Calculated properties

Formula & Symmetry & Case & Functional & Result & experiment \\
\hline
AgScP2S6 & P-31c & - & r2SCAN+D4 & D$_{calc}$ 3.16 g cm⁻³; signed distance to the hull of all other phases (positive above) -38 meV/atom & - \\
KIrB & P4/nmm & wavelength: 633, thickness: 10 & PBEsol, for the best-conducting or the mean polarisation & ħω at interband Im ε = 1 (best-conducting or mean polarization) 0.82 eV & - \\
SrICl3 & R3m & wavelength: 1550 & at 1550 nm, r2SCAN carried to HSE06's gap by Miller's rule & maximum phase-matched d$_{eff}$ at 1550 nm 0.46 pm/V; NLO FOM d²/n³ (phase-matched, 1550 nm) 0.06 pm²/V²; powder SHG coefficient at 1550 nm 3.51 pm/V; NLO coefficient d at 1550 nm for parallel fundamental and second-harmonic polarizations in the optimum orientation 8.58 pm/V & - \\
MgCrO$_{4}$·5H$_{2}$O & P$\bar{1}$ & - & r2SCAN+rVV10 & E$_{f}$ -1.4 eV atom⁻¹ & - \\
CaAl2Se4 & Imma & - & DFT (r2SCAN) & D$_{calc}$ 3.83 g cm⁻³; signed distance to the hull of all other phases (positive above) 6 meV/atom; energy of cohesion 4.17 eV atom⁻¹ & - \\
NaTa$_{2}$Nb$_{2}$O$_{6}$ & P4/mmm & - & r2SCAN+rVV10 & E$_{f}$ -2.5 eV atom⁻¹ & - \\
Cd$_{2}$SiO$_{4}$ & Fddd & - & a learned potential, at 300 K with vibrations, on a structure that the potential relaxed and DFT didn't & MLIP atomic volume at 300 K with phonon contributions 12.42 A^3/atom & - \\
CaTiO$_{3}$ & R$\bar{3}$ & - & DFT (r2SCAN) & cell volume per atom 12 A^3/atom & CaTiO3 (Pnma): volume = 11.17 Å³/atom (298 K, diffraction) \\
KNaAu$_{2}$H$_{6}$ & Cmme & - & DFT (r2SCAN) & theoretical Kane energy E$_{P}$ of the lowest direct interband transition 3.99 eV & - \\
ScTiB$_{4}$ & P6/mmm & - & DFT (PBEsol) & electrical resistivity of a square nanowire 8 nm wide at 300 K 17.1 μΩ·cm & - \\
RbB2F7 & P2/c & - & r2SCAN, of the electrons alone, at long wavelengths & optical birefringence 0.012; index of refraction (n) 1.312 & - \\
Be(BF4)F & Cc & - & r2SCAN+rVV10 & E$_{f}$ -3.2 eV atom⁻¹ & - \\
LaAuBi$_{2}$ & P4/nmm & - & r2SCAN+rVV10 & free-carrier plasma frequency along the direction where it is highest 4.97 eV; plasma frequency spread Δω$_{p}$ (max − min) 2.28 eV & - \\
Sr$_{3}$SiO$_{5}$ & P4/ncc & - & DFT (r2SCAN) & highest hole effective mass in any crystal direction 10.19 mₑ; splitting between the top two valence bands at the VBM 0.00 eV; closest approach in energy of the next band to the lowest conduction band in the vicinity of the CBM 0.28 eV; smallest separation ΔE$_{min}$ to the next band for near-edge hole states 0.00 eV; magnitude of the exchange splitting of the conduction band edge 0.00 eV; magnitude of the exchange splitting of the valence band edge 0.00 eV & - \\
Pd$_{3}$P$_{2}$S$_{8}$ & P$\bar{3}$m1 & - & HSE06+D3 & theoretical smallest direct gap 2.83 eV; D$_{calc}$ 3.74 g cm⁻³; signed distance to the hull of all other phases (positive above) -15 meV/atom & - \\
KNb$_{2}$O$_{5}$ & I4$_{1}$/amd & - & DFT (r2SCAN) & E$_{f}$ -2.7 eV atom⁻¹ & - \\